DFT results

We ran PBE+D3(BJ) on ordered Zr0.5Ti0.5Se2 (space group P2/m) (+1.5% equibiaxial strain in (100)) and found that its volume is 22.9 Å^3/atom. As measured, unstrained Zr0.5Ti0.5Se2 (P2/m) has a volume of 23.13 Å³/atom (diffraction).
We ran PET-OMat-S (machine-learned potential) on Cr2Te3 (space group R-3) and found that its volume is 25.3 Å^3/atom. As measured, Cr2Te3 (P-31c) has a volume of 24.27 Å³/atom (diffraction).